Q: What does DFT-r2SCAN give for TcClF3 (space group P-4n2)?
A: The largest altermagnetic splitting between spin-up and spin-down bands is 0.23 eV, the average AM spin splitting is 0.038 eV and the E(lowest non-altermagnetic order) − E(lowest altermagnetic order) is 0.7 meV per magnetic atom.

Q: What does DFT-r2SCAN give for CsSrF3 (space group P4/mbm)?
A: The mass per unit volume is 4.30 g cm⁻³, the E<sub>hull</sub> (compound itself excluded from the hull) is 16 meV/atom and the cohesive energy (E<sub>coh</sub>) is 4.69 eV per atom.

Q: What does r2SCAN+rVV10 give for RhTeCl (space group P-3m1, No. 164)?
A: The V/N is 23.3 Å³ per atom.

Q: What does r2SCAN+U give for VP2O7 (space group P21/c) (remark: the magnetic order is undecided)?
A: The maximum local magnetic moment is 0.82 μ_B, the magnetisation μ<sub>0M</sub> is 0.11 T and the energy gain of the FM state over the most stable alternative spin configuration is 0.0 meV per magnetic atom.

Task: estimate the DFT-r2SCAN result for K<sub>3</sub>Fe<sub>4</sub>S<sub>6</sub> (space group C2/m, No. 12).
Answer: mass per unit volume 3.02 g cm⁻³, E<sub>hull</sub> (compound itself excluded from the hull) 1 meV/atom and cohesive energy (E<sub>coh</sub>) 3.97 eV per atom

Task: estimate the DD-RSH-CAM result for LiHSO<sub>4</sub> (space group P1, No. 1).
Answer: calculated bandgap 11.56 eV

Q: What does DFT-PBE give for MnO<sub>2</sub> (space group C2/m, No. 12)?
A: The net magnetic moment μ is 0.20 Bohr magnetons per atom.

Q: What does r2SCAN+U give for Li<sub>2</sub>FeF<sub>4</sub> (space group C2, No. 5) (remark: the magnetic order is undecided)?
A: The maximum local magnetic moment is 3.47 μ_B and the magnetisation μ<sub>0M</sub> is 0.62 T.

Q: What does DFT-HSE06 give for Ba2BiInSe5 (space group Cmc21)?
A: The calculated bandgap is 1.79 eV.
In experiments on it, the band gap is 1.4 eV.

Task: estimate the DFT-r2SCAN result for CuCo2O4 (space group Imma).
Answer: V/N 9.6 Å³ per atom

Q: What does DFT-HSE06 give for CrMoO4 (space group Cmmm)?
A: The calculated lowest direct bandgap is 1.81 eV and the mass per unit volume is 5.69 g cm⁻³.

Q: What does DFT-PBE give for Te (space group I4/mcm, No. 140)?
A: The mass per unit volume is 5.42 g cm⁻³, the E<sub>hull</sub> (compound itself excluded from the hull) is 114 meV/atom, the cohesive energy (E<sub>coh</sub>) is 2.30 eV per atom and the total DOS at the Fermi energy is 0.31 per eV per atom.
When Te (P3121) is measured, the cohesive energy is 197 kJ/mol (atomisation energy). When Te (metallic, P3121) is measured, the density is 6.25 g/cm³ (293 K).

Task: estimate the DFT-PBE result for Li<sub>8</sub>SnO<sub>6</sub> (space group R-3, No. 148).
Answer: calculated bandgap 3.87 eV

Q: What does the learned potential PET-OMat, at its own relaxed structure and not DFT's give for Rb2Dy4O7 (space group P-31m)?
A: The equilibrium volume predicted by a machine-learned interatomic potential is 18.14 Å³ per atom, the MLIP formation energy (MLIP-relaxed structures) is -2.975 eV per atom and the MLIP energy above competing phases (MLIP-relaxed structures) is 70 meV/atom.

Q: What does DFT-r2SCAN give for lacunar spinel GaMo<sub>4</sub>S<sub>8</sub> (space group F-43m, No. 216)?
A: The V/N is 18.1 Å³ per atom.
When it is measured, the volume is 17.77 Å³/atom (diffraction).

Task: estimate the DFT-HSE06 result for K<sub>4</sub>Hf<sub>3</sub>Sn<sub>2</sub>S<sub>10</sub> (space group P-1, No. 2).
Answer: calculated lowest direct bandgap 1.74 eV